Calculated properties

| compound | space group | case | expt. | method | remark | result |
|---|---|---|---|---|---|---|
| MnW2LaO8 | P-1 | - | - | PBE+U | - | E_f -2.56 eV atom⁻¹ |
| cassiterite (SnO2) | - | -1% uniaxial strain along [001] | - | PET-OMat-S (machine-learned potential) | - | strain energy per atom 1.129 meV per atom; uniaxial stress (tension positive) -2.899 GPa |
| NiAg | R-3m | at 1.5 GPa | - | GGA-PBEsol | - | total magnetic moment per atom 0.14 Bohr magnetons per atom |
| GaAlO3 | R3c | - | GaAlO3 (alloy, R-3c): band gap 6.45 eV (film, XPS energy-loss onset) | GGA-PBE | - | theoretical Eg^dir 3.736 eV |
| orthorhombic Cu2GeSe3 | - | - | - | r2SCAN meta-GGA | - | N(E) within ~0.2 eV of EF 0.128 states/eV per atom |
| ordered Ga0.5Al0.5P | P-4m2 | - | - | DFT-LDA | - | hole effective mass (harmonic mean over directions) 0.264 m0 |
| Ge3SSeTe | P3m1 | - | - | LDA+SOC | doubtful: it includes the strain energy of another functional's geometry | E_f -0.21 eV atom⁻¹ |
| Pd3Rb2Se4 | Fddd | - | - | GGA-PBE | - | electron band mass 0.82 m0 |
| Nb2S3Se | P3m1 | - | - | GFN1-xTB (tight binding) | without LO-TO splitting | highest phonon wavenumber at q = 0 (without LO–TO splitting) 340 cm-1 |
| Sn4Ge3Si5 | Cm | +2% biaxial strain in the (010) plane, other dimensions held | - | r2SCAN meta-GGA | - | N(E) within ~0.4 eV of EF 0.042 states/eV per atom |
| Ge2BiGaTe5 | P3m1 | P3m1 order with 10% unlike pairs | - | rev-vdW-DF2 | - | N(E) within ~0.4 eV of EF 0.346 states/eV per atom; E − E(P3m1 order, 20% unlike pairs) 7.732 meV per atom |
| cubic SnSrO3 | Pm-3m | - | - | DFT-LDA | - | energy per atom referenced to the I4/mcm structure 53.57 meV per atom |